Computed values

[DFT (PBEsol)] Cd3BeS3Se (space group R3m): compression modulus = 66 GPa
[DFT (PBEsol)] BAl7N8 (space group P3m1): mass per unit volume = 3.257 g/cm³, average nearest-neighbor distance ⟨dNN⟩ = 1.825 angstrom, lattice parameter a = 3.057 angstrom, length of lattice vector c = 19.64 angstrom, B-site bond length averaged over the 4 nearest neighbours = 1.755 angstrom
[PET-OMat-S (machine-learned potential)] ZnPb2Se3 (space group Immm): V/N = 26.4 Å3/atom
[DFT (PBEsol)] Tl3AsO3 (space group R3m) (remark: without LO-TO splitting): ω_max(Γ) = 635 cm-1
[revPBE] Ag3In3PbSb (space group Pm) (remark: doubtful: it includes the strain energy of another functional's geometry): heat of formation = 0.05 eV per atom
[DFT (PBEsol)] Pd3Ag (space group I4/mmm): lowest optical phonon frequency at Γ (imaginary shown as negative) = 138.1 cm-1
[PBE+U] FeSrGe2O6 (space group C2/c): V/N = 13.3 Å3/atom
[DFT (PBE)] Mg2Zn3O5 (space group R3m), at 4 GPa: V/N = 11.9 Å3/atom
[SevenNet-l3i5+D3(BJ) (machine-learned potential)] Ga2O3 (space group R3m), same cell size and shape as Al2O3 (remark: without LO-TO splitting): ω_max(Γ) = 855 cm-1; vs observed: unstrained Ga2O3 (monoclinic beta, C2/m): highest zone-centre phonon 766.7 cm⁻¹ (single crystal, 300 K, Raman scattering)
[r2SCAN meta-GGA] NiPtCoFe (space group Pmmm), ε_[010] = +2%, uniaxial: average DOS within approximately ±0.2 eV of the Fermi level = 0.483 states/eV per atom, ⟨vF⟩ = 4.558 10⁵ m/s, degree of spin polarisation around EF = -38.98 %, largest atomic spin magnetic moment = 3.146 Bohr magnetons
[PBE0@PBE] 2H-SiC, wurtzite starting geometry: calculated Eg (direct) = 5.731 eV; vs observed: SiC (3C, F-43m): smallest direct gap 6.0 eV (298 K)
[MACE-MPA-0 (machine-learned potential)] BiFe2KAs (space group I4mm), ε_biax = +1.5% in the (100) plane: strain energy = 0.242 meV per atom, avg. in-plane stress (+ = tension) = 0.168 GPa
[DFT (PBEsol)] AlNi2Co (space group R-3m), same cell size and shape as CoCu2Al: calculated band gap = 0.00 eV
[DFT (PBEsol)] GaIn2YN4 (space group I4/mmm): lattice parameter a = 4.727 angstrom, length of lattice vector c = 8.852 angstrom, mass per unit volume = 7.460 g/cm³, average nearest-neighbor distance ⟨dNN⟩ = 2.159 angstrom
[MACE-MPA-0 (machine-learned potential)] VSi4C4Sn (space group Imm2): V/N = 12.9 Å3/atom
[DFT (PBEsol)] PbSiGe2 (space group P-4m2), same cell size and shape as SnSiGe2 (remark: doubtful: differences from other cells or methods may come from unequal k-meshes, smearings or other settings): elastic constant C44 = 32.44 GPa, Poisson's ratio (Hill) = 0.322, polycrystalline longitudinal elastic wave velocity vl = 4.081 km s⁻¹, transverse sound velocity vt of the polycrystalline aggregate = 2.092 km s⁻¹, Debye characteristic temperature from elastic data = 239.8 K